Simulation summary

SnPt2S4Se2 in P3m1, biaxial ε∥ = -0.75%, (0001) plane by rev-vdW-DF2 -> cell volume per atom 20.6 Å3/atom
BaLuTe2F in P4/mmm by r2SCAN -> E_form -2.50 eV per atom
Sc5PdGe4 in P4/mmm by AM05 -> N(E) within ~0.2 eV of EF 0.787 states/eV per atom
Cs2InBr4Cl in I4mm by PBEsol -> E_form -1.54 eV per atom
Cu3Sb in P63/mmc by SG4 -> E_form 0.02 eV per atom; vs measured: Cu3Sb (phase not stated): formation enthalpy = -2.5 kcal/mol (298 K)
Pb3ZnSSe3 in Amm2, at 1 GPa by HSE06 -> a 4.212 Å, unit-cell edge length b 11.45 Å, unit-cell edge length c 9.036 Å, crystallographic density Dx 7.285 g/cm³, average nearest-neighbor distance ⟨dNN⟩ 2.653 Å, minimum first-shell distance around Pb 2.743 Å
Zr6GeBi2 in P-62m, P-62m chemical order, 42% hetero-pairs by PBEsol -> cell volume per atom 22.2 Å3/atom
Sc4W3S in Cmmm by r2SCAN -> E_form 0.32 eV per atom
Mg6Rh2Pt in P-3m1, biaxial ε∥ = +2%, (0001) plane by PBEsol -> cell volume per atom 17.0 Å3/atom
SOI2 in P21/m, in the SOBr2 lattice by r²SCAN+D3(BJ) -> electron effective mass 1.22 mₑ
Hf3NbCN3 in Amm2, -1.5% biaxial strain in the (001) plane, other dimensions held by r2SCAN (remark: doubtful) -> strain energy 12.37 meV/atom
CsKMgPb in Amm2 by PET-OMAD-S (machine-learned potential) -> lowest zone-center optical phonon frequency (negative if imaginary) 32.45 cm-1
rock-salt dipotassium disulfide by PBEsol -> E_form -0.26 eV per atom; vs measured: K2S2 (P-62m): formation enthalpy = -432 kJ/mol (powder, 298.15 K, National Bureau of Standards selected value from evaluated thermochemical measurements)
Li6PO5I in F-43m, biaxial ε∥ = +2%, (001) plane by DD-PBE0 -> computed band gap 8.03 eV
C16H4F6P2O2 in P-1 by HSE06+D3(BJ) (remark: doubtful) -> hole eff. mass (directional harmonic avg.) 2.577 mₑ
Ti5In3 in P63/mcm by SevenNet-0 (machine-learned potential) (remark: without LO-TO splitting) -> maximum zone-center phonon frequency (no LO-TO splitting) 250 cm-1